First-principles data

KReBr<sub>6</sub> in R-3, biaxial ε<sub>∥</sub> = -2%, (0001) plane by r2SCAN -> volume 33 Å³ per atom
VTaSe<sub>4</sub> in P2/c by PBEsol -> volume 20 Å³ per atom
L12 Ni<sub>3</sub>In by OFR2 -> volume 13 Å³ per atom
RhNiCu<sub>2</sub>Al<sub>4</sub> in Immm by r2SCAN -> volume 13 Å³ per atom
BaCu<sub>2</sub>Al in R-3m by SevenNet-l3i5 (machine-learned potential) -> volume 24 Å³ per atom
NaCl-type cadmium(II) selenide by PBEsol -> volume 22 Å³ per atom [experiment: CdSe (P63mc): volume = 28.05 Å³/atom (diffraction)]
Co<sub>2</sub>Ni<sub>3</sub>Pd<sub>3</sub> in P2/m, -1% uniaxial strain parallel to [010] by SevenNet-l3i5 (machine-learned potential) -> volume 13 Å³ per atom
Sc2Pt6B in Fm-3m by SevenNet-0 (machine-learned potential) -> volume 16 Å³ per atom
Ta<sub>3</sub>Nb<sub>3</sub>W<sub>4</sub>Mo<sub>4</sub> in Amm2, Amm2-type order, 67% pairs of dissimilar atoms by PET-OMat-S (machine-learned potential) -> volume 17 Å³ per atom
AuAg<sub>2</sub>Sn<sub>4</sub> in C2/m, biaxial ε<sub>∥</sub> = -3%, (001) plane by PBEsol -> volume 22 Å³ per atom
Cs<sub>2</sub>CoF<sub>5</sub> in P4/mmm by r2SCAN+rVV10 -> volume 21 Å³ per atom
Ta<sub>2</sub>Se in P4/nmm, biaxial ε<sub>∥</sub> = -2%, (001) plane by HSE06+D3(BJ) -> volume 17 Å³ per atom [experiment: unstrained Ta2Se (P4/nmm): volume = 18.67 Å³/atom (diffraction)]